First-principles data

Rh<sub>2</sub>O<sub>3</sub> [R-3c] was studied in r²SCAN0, where its cell volume per atom equals 10 Å^3/atom.
Experiment gives ScCl3 (R-3) a volume of 26.11 Å³/atom (293 K, diffraction). ScCl3 [R-3] was studied in RPBE, where its cell volume per atom equals 34 Å^3/atom.